First-principles data

Q: What does GGA-PBEsol give for CoMo3 (Immm) (+0.5% uniaxial deformation along [001])?
A: The V/N is 14.2 Å^3/atom.

Q: What does GGA-PBEsol give for Mg6TeS5 (P31m)?
A: The V/N is 24.0 Å^3/atom.

Q: What does HSE give for WC-type ZrSe (P-6m2)?
A: The V/N is 19.7 Å^3/atom.

Task: estimate the optB88-vdW result for NbP2 (niobium diphosphide) (C2/m).
Answer: V/N 16.4 Å^3/atom

Task: estimate the r²SCAN result for SrEuIr4Ge4 (Cmmm).
Answer: V/N 18.7 Å^3/atom

Q: What does vdW-DF give for Cu7Si (Fm-3m)?
A: The V/N is 12.7 Å^3/atom.

Q: What does r²SCAN give for rock-salt BaO (Fm-3m) (at 2 GPa)?
A: The V/N is 20.8 Å^3/atom.

Task: estimate the r²SCAN result for In2Ga2AlAs2P3 (Cm).
Answer: V/N 23.3 Å^3/atom

Task: estimate the r²SCAN result for BaSr3Co2Pd2N2 (Fmmm) (under biaxial strain of +0.5% in the (010) plane).
Answer: V/N 21.0 Å^3/atom

Task: estimate the GFN1-xTB (tight binding) result for NbMoSSe3 (P3m1) (remark: doubtful: it relaxed to a cell whose proportions differ from the given one's by over 8%).
Answer: V/N 18.2 Å^3/atom

Q: What does r²SCAN give for CaNi2As2 (P-3m1)?
A: The V/N is 17.9 Å^3/atom.

Q: What does PET-MAD-S 1.6 (machine-learned potential) give for Sr2SbH (P4/nmm)?
A: The V/N is 27.2 Å^3/atom.

Q: What does r²SCAN give for Ti3NiPd2Ge3 (Amm2)?
A: The V/N is 14.9 Å^3/atom.

Q: What does SevenNet-0 (machine-learned potential) give for Ta2Zr4C3 (P3m1)?
A: The V/N is 16.1 Å^3/atom.

Q: What does r²SCAN give for MgCdSSe (P6_3mc)?
A: The V/N is 25.7 Å^3/atom.

Q: What does SCAN+rVV10 give for CaMnTe2O8 (C2/m)?
A: The V/N is 13.9 Å^3/atom.

Q: What does GGA-PBEsol give for Cu4Sn2S2Te3Se (P1)?
A: The V/N is 24.1 Å^3/atom.

Task: estimate the PET-OMat-S (machine-learned potential) result for As3Se2 (R-3m).
Answer: V/N 22.5 Å^3/atom

Task: estimate the MACE-MPA-0 (machine-learned potential) result for ZrGeO4 (Cmmm).
Answer: V/N 11.5 Å^3/atom
Experimentally, ZrGeO4 (I41/a) has a volume of 10.41 Å³/atom (diffraction).

Q: What does vdW-DF2 give for CsRbLi4BiSb (Pmm2)?
A: The V/N is 33.3 Å^3/atom.

Q: What does MS2 give for TaCr (Pm-3m)?
A: The V/N is 14.5 Å^3/atom.

Q: What does PET-OMat-S (machine-learned potential) give for Pd2Cd5Ag (Cmmm) (remark: doubtful: it relaxed to a cell whose proportions differ from the given one's by over 8%)?
A: The V/N is 18.9 Å^3/atom.

Task: estimate the r2SCAN+SOC result for Al4Sb3As (R-3m) (at 4.5 GPa).
Answer: V/N 20.9 Å^3/atom

Task: estimate the PBEsol+D3 result for Zn3Te2Cl2 (I2_13).
Answer: V/N 22.8 Å^3/atom

Task: estimate the GGA-PBEsol result for Sc8Se7S5 (C2).
Answer: V/N 22.0 Å^3/atom

Task: estimate the SevenNet-l3i5 (machine-learned potential) result for HfZrAu4Cu2Zn4 (C2/m) (remark: doubtful: it relaxed to a cell whose proportions differ from the given one's by over 8%).
Answer: V/N 16.8 Å^3/atom

Task: estimate the MS1 result for In2YSi2 (I4/mmm).
Answer: V/N 22.5 Å^3/atom

Task: estimate the HSE result for Mg2Rh6C (Fm-3m).
Answer: V/N 13.3 Å^3/atom

Task: estimate the MS-B86bl result for SrCoSi (P4/nmm).
Answer: V/N 23.2 Å^3/atom

Q: What does r²SCAN give for Si2Ge3C (Imm2)?
A: The V/N is 17.9 Å^3/atom.

Task: estimate the r2SCAN+D3(BJ)-ATM result for pyrochlore Sc2Si2O7 (Fd-3m).
Answer: V/N 9.1 Å^3/atom
Experiment gives Sc2Si2O7 (C2/m) a volume of 11.47 Å³/atom (diffraction).

Q: What does SevenNet-l3i5 (machine-learned potential) give for Sn2Cd2Se3Te (Pm) (remark: doubtful: it relaxed to a cell whose proportions differ from the given one's by over 8%)?
A: The V/N is 34.0 Å^3/atom.